First-principles data

AcCs2F5 [Cmcm] was studied in PBE0, where its calculated band gap equals 8.22 eV.

Within a hybrid's calculation of manganese's light (HSE06 ΔSCF on r2SCAN+U's structure, scaled to measurement), SrCa2F6 [P-3m1] is found to have a photon energy of Mn(II) emission of 2.43 eV.

AlSiS [R-3m] was studied in HSE06, where its calculated band gap equals 1.56 eV.

Within HSE06, wurtzite-derived N3SbZn2 is found to have a calculated band gap of 1.53 eV. As measured, N3SbZn2 (alloy, P63mc) has a band gap of 1.55 eV (film, 4.25 K, near-band-edge photoluminescence).

O4Sc2Zr [Cmcm] was studied in r2SCAN, where its formation enthalpy equals -3.40 eV/atom.

Na2SnSe2S [C2/m] was studied in HSE06, where its calculated smallest valence-to-conduction band separation at the same k-point equals 1.78 eV and its calculated SOC-corrected band gap equals 1.71 eV.

Within r2SCAN, the CuRbS4 (010) surface [C2/c] is found to have a surface energy of 0.06 J/m².

The (001) surface of Tl2WO4 [C2] was studied in r2SCAN+rVV10 (remark: may be polar), where its surface energy equals 0.47 J/m².

Within r2SCAN, LiMg2Al2PTe4 [Cc] is found to have a formation enthalpy of -0.85 eV/atom.

Within r2SCAN, B4SiTa4 [Immm] is found to have a ρ_calc of 12.93 g/cm3, an energy above the convex hull of competing phases of 171 meV/atom, a cohesion energy of 7.43 eV/atom and a total DOS at the Fermi energy of 0.41 per eV per atom.

the Au3LuO6 (0001) surface [P-3m1] (slab: large) was studied in the study of adsorption in HSE06 (starting from r2SCAN's structures), where its ΔE_ads(OH) at the HSE06 level equals 2.45 eV.

Within r2SCAN, the Na8Te12Th3Zr (10-1) surface [C2] is found to have a surface energy of 0.60 J/m².